Computed values

In experiments on unstrained FeNaO2 (Pna21), the volume is 13.60 Å³/atom (diffraction). At the SevenNet-0+D3(BJ) (machine-learned potential) level, monoclinic FeNaO2 [C2/m] (biaxially strained by +0.5% in the (100) plane) shows a volume of 10.8 Å³/atom.

According to DFT-PBEsol, orthorhombic GdBaSi4 [Immm] (biaxially strained by +1% in the (010) plane) has a density of states within about 0.2 eV of the Fermi level of 0.521 states/eV per atom, a spin polarisation near the Fermi level of -20.15 %, a largest spin moment on one atom of 6.742 μB, an energy relative to the unstrained cell of 1.833 meV/atom and a mean in-plane stress, positive in tension of 1.340 GPa.

At the DFT (LDA) level, monoclinic Al2Ag2SeS3 [C2] (biaxially strained by -1.5% in the (001) plane) (remark: doubtful: it includes the strain energy of another functional's geometry) shows an energy relative to the unstrained cell of 0.949 meV/atom.

At the PET-OMAD-S (machine-learned potential) level, tetragonal AgLaSb2 [P4/nmm] (biaxially strained by -1.2% in the (100) plane) shows a volume of 25.1 Å³/atom.

According to rSCAN, a free-standing 2D crystal of MoCrO6 (strained -1% along both in-plane axes) has a mean electron effective mass of 1.01 m_e.

According to PET-MAD-S 1.6 (machine-learned potential), HfTiNb2N4 [Pmm2] has a lowest optical phonon at the zone centre (negative if imaginary) of 160.2 cm⁻¹.

According to DFT-PBE, a free-standing 2D crystal of BiSb3Te6 (strained +2% along both in-plane axes) has a mean distance to the nearest neighbour of 3.052 Å, a height between the outermost atoms of 7.321 Å, a shortest distance from Bi to its first shell of neighbours of 3.110 Å and a longest distance from Bi to its first shell of neighbours of 3.249 Å.

According to DFT-PBE, cubic AlNiCoRu [F-43m] (remark: doubtful) has a density of states within about 0.2 eV of the Fermi level of 0.990 states/eV per atom and a spin polarisation near the Fermi level of 10.50 %.